DFT (PBEsol) run on ordered Cd0.5Zn0.5S (P3m1, no. 156), (11-20) facet, film 5.9 angstroms in thickness finished: EA = 3.83 eV
r2SCAN meta-GGA run on ordered Sc0.5Al0.5N (P4/mmm, no. 123), (110) facet, film 15.0 angstroms in thickness finished: EA = 2.22 eV
r2SCAN+D3(BJ) run on Au2SO4 (Fddd, no. 70), ultrathin sheet, 1-layer finished: EA = 3.87 eV
r2SCAN meta-GGA run on 3R-CuGaO2, (11-20) facet, film 5.9 angstroms in thickness finished: EA = 3.82 eV
DFT-LDA run on ScGaO3 (C2/m, no. 12), (001) facet, film 17.6 angstroms in thickness finished: EA = 4.60 eV
SCAN run on InGa2N3 (Cmc21, no. 36), (110) facet, film 9.9 angstroms in thickness finished: EA = 4.33 eV
DFT (PBE) run on In2AlSb3 (P3m1), (11-20) surface, 9.1 Å film finished: EA = 3.69 eV
PBE+D3(BJ) run on In2Si2O7 (C2/m), (110) surface, 10.4 Å film finished: EA = 5.15 eV
DFT-LDA run on rocksalt YN (Fm-3m, no. 225), (001) facet, film 9.7 angstroms in thickness finished: EA = 3.34 eV
HSE06@PBE run on wurtzite CdTe, (11-20) facet, film 7.0 angstroms in thickness finished: EA = 3.52 eV; vs experiment: CdTe (F-43m): electron affinity = 4.28 eV
r2SCAN meta-GGA run on ordered PbS0.5Se0.5 (P2/m, no. 10), (110) facet, film 11.0 angstroms in thickness finished: EA = 3.96 eV
DFT (PBE) run on Ga2AlAsSb2, (010) thin film, ~9 Å slab cut parallel to the {100} planes of the tetragonal parent structure finished: EA = 3.91 eV
DFT-LDA run on Ga2AsBi (R3m, no. 160), (11-20) facet, film 10.5 angstroms in thickness finished: EA = 4.29 eV
DFT (PBE) run on ferroelectric orthorhombic ZrO2, (100) facet, film 13.3 angstroms in thickness finished: EA = 3.58 eV; vs experiment: ZrO2 (phase not stated): electron affinity = 2.07 eV
DFT-LDA run on 3R-MoS2 (R3m), sheet, 3 layers (remark: doubtful) finished: EA = 4.41 eV; vs experiment: MoS2 (P63/mmc): electron affinity = 4 eV
revPBE+D3 run on AlAs, (110) thin film, t ≈ 14 Å, outermost As atoms replaced with Sb finished: EA = 4.14 eV
DFT (PBE) run on GeBiSbTe4, neutral V_Te defect (next to 3 Bi) in a sheet, 28-atom simulation cell (remark: doubtful) finished: EA = 4.33 eV
DFT (PBEsol) run on β-CuCl, (11-20) facet, film 5.6 angstroms in thickness finished: EA = 3.42 eV
DFT (PBEsol) run on Rh2O3 (R-3c, no. 167), (0001) facet, film 6.9 angstroms in thickness finished: EA = 4.62 eV
BLYP run on ScInO3 (R3c, no. 161), (11-20) facet, film 5.4 angstroms in thickness finished: EA = 4.10 eV
HSE06 hybrid DFT run on ordered Cs0.5Rb0.5Cl0.5I0.5 (R3m, no. 160), (11-20) facet, film 7.7 angstroms in thickness finished: EA = 1.49 eV
r2SCAN meta-GGA run on Al2Se3 (Cc, no. 9), (010) facet, film 13.4 angstroms in thickness finished: EA = 3.90 eV
WC run on ZnSeO4 (P2/c, no. 13), (001) facet, film 7.2 angstroms in thickness (remark: doubtful: the cells may differ in a second way, such as a distortion that only some of them made, so their differences needn't come from the stated change) finished: EA = 6.01 eV
DFT (PBEsol) run on ordered In0.5Ga0.5P (P3m1, no. 156), (11-20) facet, film 4.0 angstroms in thickness finished: EA = 3.84 eV